PBE+D3 run on monoclinic Ag₇P₃PbS₁₂ (P2₁/c, monoclinic) finished: theoretical band gap = 1.6 eV [experiment: Ag7P3PbS12 (monoclinic): band gap = 2.09 eV]
r²SCAN run on Fe2Mo3O8 (P63mc) finished: theoretical band gap = 0.0 eV [experiment: band gap = 1.0 eV (polar hexagonal A2Mo3O8 (kamiokite type), single crystal, optical transmittance)]
r2SCAN with its own U and V run on marcasite-type ruthenium diarsenide (Pnnm, orthorhombic), structure relaxed at the r²SCAN level finished: theoretical band gap = 0.6 eV [experiment: optical gap = 0.8 eV (300 K, direct, approximate)]
BLYP run on orthorhombic CsGdTe₃Zn (Cmcm, orthorhombic) finished: theoretical band gap = 0.8 eV [experiment: band gap = 2.12 eV (orthorhombic, approximate)]
r2SCAN+D3 run on rock-salt barium oxide (Fm3̄m, cubic) finished: theoretical band gap = 2.3 eV [experiment: band gap = 4.2 eV (single crystal)]
HSE06 run on orthorhombic CdCs₂Se₈Sn₃ (P2₁2₁2₁, orthorhombic), r2SCAN+rVV10 optimized structure finished: theoretical band gap = 2.0 eV [experiment: band gap = 2.16 eV (orthorhombic)]
r2SCANh run on orthorhombic silicon phosphide (Cmc2₁, orthorhombic) finished: theoretical band gap = 2.2 eV [experiment: band gap = 1.71 eV]
mTASK run on tetragonal thallium monoselenide, r2SCAN+rVV10 optimized structure finished: theoretical band gap = 0.6 eV [experiment: band gap = 0.73 eV (tetragonal, single crystal, indirect, optical absorption)]
r2SCAN0 run on cubic barium titanate (Pm3̄m, cubic) finished: theoretical band gap = 4.3 eV [experiment: band gap = 3.41 eV (thermal gap from high-temperature equilibrium conductivity (above 600 C), conductivity minimum vs PO2)]
B3LYP run on zinc-blende manganese sulfide finished: theoretical band gap = 3.7 eV
HSE06 run on antifluorite lithium telluride finished: theoretical band gap = 3.2 eV
PBE0 run on cubic Mg₂Pb (magnesium plumbide) (Fm3̄m, cubic) finished: theoretical band gap = 0.8 eV